* tetragonal Ga5NaGe (space group P4/nmm): r²SCAN+rVV10 volume 19.1 Å^3/atom
* trigonal V5Tl3O14 (space group P31m): r²SCAN volume 15.4 Å^3/atom; vs lab value: volume = 15.29 Å³/atom (296 K, diffraction)
* rhombohedral Ca6TlCl13 (space group R-3): r²SCAN volume 31.4 Å^3/atom
* triclinic LiCl3·2H2O (space group P1): r²SCAN+rVV10 volume 15.1 Å^3/atom
* hexagonal TaScP2 (space group P63/mmc): r²SCAN volume 17.0 Å^3/atom
* tetragonal RhRbAs (space group P4/nmm): r²SCAN+rVV10 volume 30.1 Å^3/atom
* cubic PtSbS (space group P213): r²SCAN volume 20.3 Å^3/atom
* tetragonal Ba2H2Te (space group I4/mmm): r²SCAN+rVV10 volume 26.4 Å^3/atom
* monoclinic Sn3Hg3Rb4F18 (space group C2/m): r²SCAN+rVV10 volume 17.1 Å^3/atom
* hexagonal scandium disilicide (ScSi2) (space group P6/mmm): r²SCAN volume 16.8 Å^3/atom; vs lab value: volume = 14.97 Å³/atom (diffraction)
* orthorhombic GaInMg5 (space group Ima2): r²SCAN volume 21.5 Å^3/atom
* orthorhombic Th3CTe (space group Cmcm): r²SCAN volume 26.8 Å^3/atom
* orthorhombic CaSiH (space group Cmcm): r²SCAN+rVV10 volume 16.6 Å^3/atom
* rhombohedral Ba4N2HCl (space group R-3m): r²SCAN+rVV10 volume 25.4 Å^3/atom
* tetragonal lutetium oxysulfate (Lu2O2(SO4)) (space group I-42m): r²SCAN+rVV10 volume 11.9 Å^3/atom
* L12 Pt3Hf: r²SCAN volume 16.1 Å^3/atom; vs lab value: Pt3Hf (P63/mmc): volume = 15.83 Å³/atom (diffraction)
* tetragonal Sn2PoTe (space group P4/mmm): r²SCAN volume 33.5 Å^3/atom
* orthorhombic Ba3HBr5 (space group Amm2): r²SCAN+rVV10 volume 30.6 Å^3/atom
* cubic lithium barium hydride (LiBaH3) (space group Pm-3m): r²SCAN volume 12.8 Å^3/atom
* hexagonal YKO2 (space group P63/mmc): r²SCAN+rVV10 volume 15.8 Å^3/atom
* cubic InCdRh2 (space group Fm-3m): r²SCAN volume 16.3 Å^3/atom
* cubic ZnPt2Zr (space group Fm-3m): r²SCAN volume 16.6 Å^3/atom
* orthorhombic BiAuK3Cs (space group Cmcm): r²SCAN volume 39.8 Å^3/atom
* LaMo6Se8 (space group R-3): r²SCAN+rVV10 volume 20.9 Å^3/atom